Simulation summary

crystal & symmetry & functional & volume [Å³/atom] & measured \\
\hline
SrCu$_2$Al & P6$_3$/mmc & PBEsol & 21 & - \\
Ti3RuOs2 & P-3m1 & r2SCAN & 15 & - \\
Mg$_3$Ga$_3$N$_5$ & R3m & HSE06 & 12 & - \\
strontium thioindate & Fddd & HSE06 & 26 & volume = 25.66 Å³/atom (diffraction) \\